[TPSS] SrNi₂As₂ (space group I4/mmm): N(E) within ~0.2 eV of E_F = 0.625 states/eV per atom
[AM05] NbVRh2Pt2Zn2 (space group C222): N(E) within ~0.2 eV of E_F = 0.534 states/eV per atom, spin polarization around the Fermi energy = 33.62 %, maximum atom-resolved spin moment = 0.438 μB
[DD-RSH-CAM] Bi₂TiO₅ (space group Cmc2₁): calculated lowest direct bandgap = 4.621 eV
[DFT-PBEsol] ZrCu₂Ga (space group Fm3̄m), -2.25% uniaxial strain along [111]: average volume per atom = 14.4 A^3/atom
[PBEsol+SOC] Ca₃InO (space group Pm3̄m): N(E) within ~0.2 eV of E_F = 0.693 states/eV per atom
[DFT-PBEsol] KHBr₂ (space group P6₃/mmc): electron band mass = 0.43 m_0
[DFT-r2SCAN] Cu₂ZrTe₃ (space group C2/m), at 8 GPa: average volume per atom = 22.3 A^3/atom
[DFT-PBEsol] Ti₃InN (space group Pm3̄m): G_H = 33.14 GPa, E_VRH = 93.27 GPa, elastic modulus C11 = 193.1 GPa, elastic modulus C12 = 154.6 GPa, elastic modulus C44 = 47.73 GPa, Poisson's ratio (Voigt–Reuss–Hill average) = 0.407
[DFT-r2SCAN] ordered In₀.₄Ga₀.₆Sb₀.₂As₀.₈ (space group R3m) (remark: without LO-TO splitting): highest Γ-point phonon frequency = 254 cm-1
[AM05] TiGeSi (space group F222): N(E) within ~0.2 eV of E_F = 0.372 states/eV per atom
[MACE-MPA-0 (machine-learned potential)] gallium antimonate (space group F4̄3m): min. optical phonon freq. at Γ (imag. as negative) = -132.1 cm-1
[DFT-HSE06] nickel oxide (space group Cmcm): average volume per atom = 9.2 A^3/atom; vs experiment: NiO (Fm-3m): volume 9.12 Å³/atom (diffraction)
[DFT-PBEsol] TaPtCu₄ (space group F4̄3m) (remark: without LO-TO splitting): highest Γ-point phonon frequency = 393 cm-1
[MACE-MPA-0+D3(BJ) (machine-learned potential)] CdAlBiS (space group R3m): E_form = -0.31 eV atom⁻¹
[DFT-r2SCAN] In₃Ge (space group I4/mmm), on the lattice of In3Sn: mean magnitude of the group velocity on the Fermi surface = 10.49 10⁵ m/s, orientationally averaged unscreened plasma frequency = 8.865 eV, intraband plasma energy for polarisation parallel to the basal plane = 8.533 eV, c-axis Drude plasma frequency = 9.494 eV, (ρλ)_avg over directions = 8.006 10⁻¹⁶ Ω m², ρλ figure of merit for basal-plane transport = 8.390 10⁻¹⁶ Ω m²
[DFT-r2SCAN] Na₂AsPS₄ (space group P1), +2% uniaxial strain along [001], other dimensions held: ε_s = 7.4